DFT results

## tetragonal Ti5In4Ge (P4/mmm)
MACE-MPA-0 (machine-learned potential) results
remark: without LO-TO splitting
highest Γ-point phonon frequency: 240 cm^-1

## hexagonal YAuSi (P63/mmc)
r2SCAN results
remark: without LO-TO splitting
highest Γ-point phonon frequency: 324 cm^-1

## rhombohedral COTe (R3m), external pressure of 0.5 GPa
HSE06+D3 results
remark: without LO-TO splitting
highest Γ-point phonon frequency: 2029 cm^-1

## ZrPo (P63/mmc), +1% uniaxial strain along [1-100]
HSE06 results
remark: without LO-TO splitting
highest Γ-point phonon frequency: 177 cm^-1

## tetragonal Sc8Ru2LiZn (I4/mmm)
PET-OMat-S (machine-learned potential) results
remark: without LO-TO splitting
highest Γ-point phonon frequency: 365 cm^-1

## rhombohedral InAl4NSb4 (R3m)
PET-OMat-S (machine-learned potential) results
remark: without LO-TO splitting
highest Γ-point phonon frequency: 688 cm^-1

## CsAuBr2 (P4/nmm)
PBEsol results
remark: without LO-TO splitting
highest Γ-point phonon frequency: 171 cm^-1

## rhombohedral In3Al4P4Sb3 (R3m)
MACE-MPA-0 (machine-learned potential) results
remark: without LO-TO splitting
highest Γ-point phonon frequency: 386 cm^-1

## γ-titanium monoaluminide
r2SCAN results
remark: without LO-TO splitting
highest Γ-point phonon frequency: 314 cm^-1

## tetragonal Cu2AuAl (P4/mmm)
PBEsol results
remark: without LO-TO splitting
highest Γ-point phonon frequency: 285 cm^-1

## rhombohedral PAt3 (R-3)
PET-MAD-S 1.6+D3(BJ) (machine-learned potential) results
remark: doubtful: it relaxed to a cell whose proportions differ from the given one's by over 8%; without LO-TO splitting
highest Γ-point phonon frequency: 284 cm^-1

## MgK2SiSe4 (I-42m)
r2SCAN results
remark: without LO-TO splitting
highest Γ-point phonon frequency: 434 cm^-1

## orthorhombic CrCo3 (Pmmm)
PBEsol results
remark: without LO-TO splitting
highest Γ-point phonon frequency: 281 cm^-1

## Ni2Pd2In5Bi (P3m1)
SevenNet-l3i5 (machine-learned potential) results
remark: without LO-TO splitting
highest Γ-point phonon frequency: 171 cm^-1

## monoclinic TiMoPd4 (C2/m)
r2SCAN results
remark: without LO-TO splitting
highest Γ-point phonon frequency: 223 cm^-1

## trigonal ordered Ge0.2Si0.8C (P3m1)
PET-MAD-S 1.6 (machine-learned potential) results
remark: without LO-TO splitting
highest Γ-point phonon frequency: 911 cm^-1

## monoclinic In3Y4Fe2 (P2/m)
MACE-MPA-0 (machine-learned potential) results
remark: without LO-TO splitting
highest Γ-point phonon frequency: 263 cm^-1

## tetragonal Ta4Al3 (I4/mmm)
PET-OMAD-S (machine-learned potential) results
remark: without LO-TO splitting
highest Γ-point phonon frequency: 303 cm^-1

## cubic LuAuPd4 (F-43m)
r2SCAN results
remark: without LO-TO splitting
highest Γ-point phonon frequency: 314 cm^-1

## trigonal CoCuAl (P3m1)
PET-OMat-S (machine-learned potential) results
remark: without LO-TO splitting
highest Γ-point phonon frequency: 351 cm^-1

## Pt2Ga5 (R-3m)
PET-OMAD-S (machine-learned potential) results
remark: without LO-TO splitting
highest Γ-point phonon frequency: 257 cm^-1

## cubic V7Cu (Im-3m)
HSE06 results
remark: without LO-TO splitting
highest Γ-point phonon frequency: 316 cm^-1

## tetragonal Mg2GeO4 (magnesium orthogermanate) (I-42d)
PBEsol results
remark: without LO-TO splitting
highest Γ-point phonon frequency: 755 cm^-1
measured: Mg2GeO4 (Fd-3m): highest zone-centre phonon = 777 cm⁻¹ (powder, Raman)

## triclinic C20H10N2 (P-1), external pressure of 2 GPa
r²SCAN+D3(BJ) results
remark: without LO-TO splitting
highest Γ-point phonon frequency: 3245 cm^-1

## C15 HfMo2
PBEsol results
remark: without LO-TO splitting
highest Γ-point phonon frequency: 348 cm^-1

## SrMoS3 (Pm-3m)
PET-MAD-S 1.6 (machine-learned potential) results
remark: without LO-TO splitting
highest Γ-point phonon frequency: 379 cm^-1

## trigonal Co2Cu7Sn3 (P3m1)
SevenNet-0 (machine-learned potential) results
remark: without LO-TO splitting
highest Γ-point phonon frequency: 193 cm^-1

## hexagonal ScCo3B2 (P6/mmm)
r2SCAN results
remark: without LO-TO splitting
highest Γ-point phonon frequency: 677 cm^-1

## rhombohedral C3H12GaN (R3m), external pressure of 6 GPa
r²SCAN+D3(BJ) results
remark: without LO-TO splitting
highest Γ-point phonon frequency: 3162 cm^-1

## monoclinic Sr2Ir (C2/m)
LDA results
remark: without LO-TO splitting
highest Γ-point phonon frequency: 158 cm^-1

## C2H9N11O8 (C2/c), at 1.5 GPa
r²SCAN+D3(BJ) results
remark: without LO-TO splitting
highest Γ-point phonon frequency: 3618 cm^-1

## cubic Ni3CuO (Pm-3m)
BEEF-vdW results
remark: without LO-TO splitting
highest Γ-point phonon frequency: 552 cm^-1